First-principles data

DFT (r2SCAN) predicts that tetragonal PdIr₅Hf₂ (space group P4/mmm) has a cell volume per atom of 15.4 A^3/atom.
DFT (r2SCAN) gives tetragonal GaCuMn₂ (space group P4/mmm) a calculated E_gap of 0.00 eV.
DFT (PBE) gives perovskite NaSbO3 (space group Pnma) a formation energy of -1.50 eV atom⁻¹.
DFT (r2SCAN) gives cubic Al₂TcTi (space group Fm-3m) a net spin moment of 0.00 μB per atom.
In experiments on GaSe (P63/mmc), the volume is 24.13 Å³/atom (diffraction). HSE06+D3 predicts that monoclinic GaSe (space group C2/m) has a cell volume per atom of 24.1 A^3/atom.
r2SCAN+rVV10 gives trigonal PtBaRa₂Po₂ (space group P-3m1) a formation energy of -1.37 eV atom⁻¹.
r2SCAN+rVV10 predicts that orthorhombic HgBa₂P₂ (space group Cmc2₁) has a cell volume per atom of 30.2 A^3/atom.
DFT (r2SCAN) gives rhombohedral SnSr₂GeO₆ (space group R-3) a net spin moment of 0.00 μB per atom.
DFT (r2SCAN) gives Mn3NiSb2 (space group P4/nmm) a formation energy of -0.21 eV atom⁻¹.
When TeO2 (P41212) is measured, the cohesive energy is 3.57 eV per atom (heats of formation). When TeO2 (paratellurite, P41212) is measured, the density is 6 g/cm³ (293 K). DFT (r2SCAN) predicts that TeO2 (space group P21) has a density of 5.56 g/cm3, a formation energy with respect to competing phases of 18 meV atom⁻¹ and a cohesive energy of 3.69 eV atom⁻¹.
As measured, ZrBr3 (P63/mcm) has a density of 4.52 g/cm³ (hexagonal). r2SCAN+rVV10 gives hexagonal ZrBr₃ (space group P6₃/mcm) a density of 4.49 g/cm3 and a formation energy with respect to competing phases of -25 meV atom⁻¹.
DFT (PBE) predicts that rhombohedral Fe₂Rb₂O₃F₂ (space group R32) has a net spin moment of 0.00 μB per atom.
DFT (r2SCAN) gives monoclinic PdRh₃Na₂B₄ (space group C2) a net spin moment of 0.00 μB per atom.
r2SCAN+rVV10 predicts that orthorhombic ReCl₄ (space group Cmmm) has a cell volume per atom of 22.9 A^3/atom.
DFT (r2SCAN) gives tetragonal Be₂Co₂Si (space group I4/mmm) a calculated E_gap of 0.00 eV.
DFT (r2SCAN) gives trigonal Ni₂Hg₃Se₂F₆ (space group P-3m1) a density of 6.92 g/cm3, a formation energy with respect to competing phases of -16 meV atom⁻¹ and a cohesive energy of 3.16 eV atom⁻¹.
Experiment gives Cu4RbS3 (P4/mmm) a density of 4.975 g/cm³ (tetragonal, X-ray density). DFT (r2SCAN) predicts that tetragonal Cu₄RbS₃ (space group P4/mmm) has a density of 5.04 g/cm3, a formation energy with respect to competing phases of 10 meV atom⁻¹, a cohesive energy of 3.67 eV atom⁻¹ and a DOS at E_F of 0.47 per eV per atom.
PBE0 gives BeClF (space group P212121) a bandgap calculated with the PBE0 hybrid functional of 8.94 eV.
In the lab, NbNiAs2 (Pnma) shows a volume of 15.42 Å³/atom (diffraction). DFT (r2SCAN) predicts that NbNiAs2 (space group Pnma) has a cell volume per atom of 16.3 A^3/atom.
DFT (r2SCAN) gives cubic MgBaSi (space group P2₁3) a net spin moment of 0.00 μB per atom.
DFT (PBE) predicts that cubic HgTi₃N (space group Pm-3m) has a formation energy of -0.87 eV atom⁻¹.
DFT (r2SCAN) predicts that rhombohedral PbHgNi₃S₂ (space group R-3m) has a cell volume per atom of 17.4 A^3/atom.
r2SCAN+rVV10 gives monoclinic Ga₂Sr₃P₄ (space group C2/c) (gap: HSE06, wavelength: 589, thickness: 500) a calculated Kane energy at the minimum direct band gap of 0.27 eV.
DFT (r2SCAN) gives NaAg2AlF6 (space group R-3) an ion-clamped dielectric constant (r²SCAN) of 2.46.